Simulation summary

Crystal, Space group, System, observed, Method, Remark, Result
LaPdIn2, Cmcm, "(001) surface, 18.7 Å film", -, HSE, -, WF 3.9 eV
monoclinic TiRh2Co, C2/m, -, -, GGA-PBEsol, -, atomic volume 13 Å3/atom
hexagonal Au2Ga2Sn, P6_3/mmc, -, -, r²SCAN, -, electronic DOS in a window of about ±0.4 eV centered on the Fermi energy 0.294 states/eV per atom
hexagonal Sc3Sb2Te, P6_3/mmc, "V(Te)[0], 48-atom supercell, referenced to the pure elements", -, MACE-MPA-0 (machine-learned potential), -, defect formation enthalpy ΔHf 3.9 eV
hexagonal ScCo6Ge4Si2(10-11) slab, P6/mmm, 7.4 Å thick layer, -, vdW-DF3-opt2, doubtful: it includes the strain energy of another functional's geometry, surface energy γ 2.0 J/m²
orthorhombic Ni5Ga6(0 0 1) slab, Immm, 5.9 Å thick layer, -, r²SCAN, -, average distance from each atom to its closest neighbor 2.436 Å; height difference between the highest and lowest nuclei in the film 4.249 Å; shortest interatomic contact 2.384 Å
Y10In3Te3, P-62m, "S substituting for Te, 1 in 6", -, MACE-MPA-0 (machine-learned potential), -, substitutional energy -0.1 eV
tetragonal MgCdZn2Se4, I-42m, -, -, r²SCAN+D3(BJ)-ATM, -, computed width of the largest electronic gap close to EF 1.957 eV; computed electronic gap between occupied and empty levels 1.957 eV
Hf3GeO8, P2/m, "Y substituting for Hf (site 1 of 2), 1 in 6", -, DSH, -, computed electronic gap between occupied and empty levels 4.092 eV; total spin moment ms of the cell 1 μB; maximum atom-resolved spin moment 0.899 μB
trigonal SbS, P-3m1, -, -, r²SCAN+D3(BJ), -, cell parameter a 3.951 Å; c lattice constant 22.60 Å
orthorhombic Cu3AsTe4, Pmn2_1, -, -, GGA-PBEsol, -, electronic DOS in a window of about ±0.4 eV centered on the Fermi energy 0.440 states/eV per atom
orthorhombic VPd11(0 1 0) slab, Cmmm, 17.4 Å thick layer, -, HSE, -, WF 5.0 eV
hexagonal TiVMo2N4(11-20) slab, P-6m2, 4.2 Å thick layer, -, HSE, -, computed E_gap 0.0 eV
monoclinic Sc2InN3, C2/c, "V(Sc)[0] (site 2 of 2), 36-atom supercell, referenced to the pure elements", -, r²SCAN, "doubtful: a missing or small moment may come from starting with too little spin, or none", defect formation enthalpy ΔHf 9.9 eV
monoclinic K2PuCl6, C2/m, -, -, TASK, -, magnetic moment per atom 0.4 μB per atom
rhombohedral Ba2Pt2Al(10-10) slab, R-3m, 5.0 Å thick layer, -, PET-OMat-S (machine-learned potential), "doubtful: the cells may differ in a second way, such as a distortion that only some of them made, so their differences needn't come from the stated change", surface energy γ 0.6 J/m²
RhGaO4, I41md, "(110) surface, 11.2 Å film", -, r²SCAN, -, average distance from each atom to its closest neighbor 1.895 Å; height difference between the highest and lowest nuclei in the film 10.94 Å; shortest interatomic contact 1.824 Å
PtTa2Se6, -, "Sn(Ta) in a sheet, site fraction 1/6", -, r²SCAN, doubtful, substitutional energy 3.2 eV
Sr2Pd, I4/mcm, "(100) surface, 14.9 Å film", -, HSE, -, computed E_gap 0.0 eV
Ti5Ru4Rh, P4/mmm, "(110) surface, 8.6 Å film", -, optB88-vdW, doubtful: it includes the strain energy of another functional's geometry, surface energy γ 2.5 J/m²
rhombohedral Y8PTe4Se3, R-3m, "V(Y)[0] (next to 3 Se and 3 Te), 32-atom supercell, referenced to the pure elements", -, PET-MAD-S 1.6 (machine-learned potential), -, defect formation enthalpy ΔHf 0.8 eV
monoclinic Ti2Sn3S6Se4, C2/m, "two-dimensional structure, layer number N = 1", -, rVV10, -, average distance from each atom to its closest neighbor 2.532 Å; thickness excluding van der Waals radii 3.375 Å; cell parameter a 3.655 Å; b lattice parameter 16.35 Å
monoclinic ZrSn3Se8, P2/m, "Al(Sn) (site 1 of 2), site fraction 1/9", -, optPBE-vdW, doubtful: it includes the strain energy of another functional's geometry, substitutional energy -0.7 eV
hexagonal YAlCO, P6_3mc, -, -, HSE, -, average electron effective mass 0.47 m0
orthorhombic MgSc6Cu5, Cmmm, -, -, GGA-PBEsol, -, lowest optical-branch frequency at the BZ center (negative for an imaginary mode) 46.18 cm^-1
orthorhombic perovskite NaOsO3(1 0 0) slab, -, 10.7 Å thick layer, -, TM, -, WF 5.0 eV
NiCu3, -, "(001) thin film, ~13 Å thick ({10-10} of the parent hexagonal lattice), outermost Cu replaced by Fe", -, r²SCAN, -, magnetic moment per atom 0.6 μB per atom
Rh2O3(II)-type alumina, -, "Al-site vanadium, site fraction 1/16", undoped Al2O3 (R-3c): band gap = 9.0 eV, HSE, -, computed width of the largest electronic gap close to EF 3.420 eV; computed electronic gap between occupied and empty levels 3.420 eV; total spin moment ms of the cell 2 μB
Sn5SiN8, R-3m, -, -, PET-OMAD-S+D3(BJ) (machine-learned potential), -, heat of formation -0.2 eV per atom
SrCu2O3, Cmmm, "Ca substituting for Cu, 1 in 12", -, r²SCAN, -, electronic DOS in a window of about ±0.4 eV centered on the Fermi energy 0.301 states/eV per atom
tetragonal Cu5GaAl2(1 0 0) slab, I4/mmm, 10.5 Å thick layer, -, r²SCAN, -, WF 4.8 eV
cubic Mg6SnO8, Fm-3m, "Cu(Mg), site fraction 1/24", -, HSE, -, cell parameter a 8.535 Å; average distance from the impurity site to the 6 nearest atoms 2.142 Å; ΔV/V (per-atom volumes) 0.075 %